Q: What does rev-vdW-DF2 give for SnPt2S6 (P-31m, #162)?
A: The volume is 20.9 Å^3/atom.

Q: What does PBEsol give for SnSi3 (P21/m, #11)?
A: The volume is 22.9 Å^3/atom.

Q: What does PBEsol give for PbGe7 (P3m1) (at 1 GPa)?
A: The volume is 24.4 Å^3/atom.

Task: estimate the PBE result for Sc2SeTe2 (P-6m2) (-1% biaxial strain in the (0001) plane).
Answer: volume 30.3 Å^3/atom

Task: estimate the PBE result for Co4HfZrSi4 (Cmmm) (at 2.5 GPa).
Answer: volume 13.3 Å^3/atom

Task: estimate the optB88-vdW result for Rb2Zr2O5 (P4/mmm).
Answer: volume 16.9 Å^3/atom

Q: What does PBE give for Zr3Ti5Si8 (Pmm2, #25) (at a pressure of 2 GPa)?
A: The volume is 15.9 Å^3/atom.

Task: estimate the PBEsol result for CsCl-type CoSi (Pm-3m).
Answer: volume 10.4 Å^3/atom

Task: estimate the PBEsol result for BaZrPI (R3m, #160) (-2.4% isotropic strain within the (10-10) plane).
Answer: volume 27.5 Å^3/atom

Task: estimate the LDA result for rock-salt boron nitride.
Answer: volume 5.2 Å^3/atom
Experiment gives BN (F-43m) a volume of 5.91 Å³/atom (diffraction).

Q: What does PET-OMat-S (machine-learned potential) give for Mn2Fe2PdNi3 (P4mm, #99) (+0.75% [001] uniaxial strain)?
A: The volume is 12.4 Å^3/atom.

Q: What does PBEsol give for MnFeCo3Ni3 (P-4m2)?
A: The volume is 10.6 Å^3/atom.

Task: estimate the PBE+D3 result for GaAlAs2 (P3m1) (at 20 GPa).
Answer: volume 19.2 Å^3/atom

Task: estimate the PBEsol result for wurtzite aluminium antimonide.
Answer: volume 29.3 Å^3/atom
Experiment gives AlSb (F-43m) a volume of 28.86 Å³/atom (diffraction).

Q: What does rev-vdW-DF2 give for WSbI (P-6m2, #187)?
A: The volume is 24.1 Å^3/atom.

Task: estimate the PBE result for SmCoIn (Pnma).
Answer: volume 20.9 Å^3/atom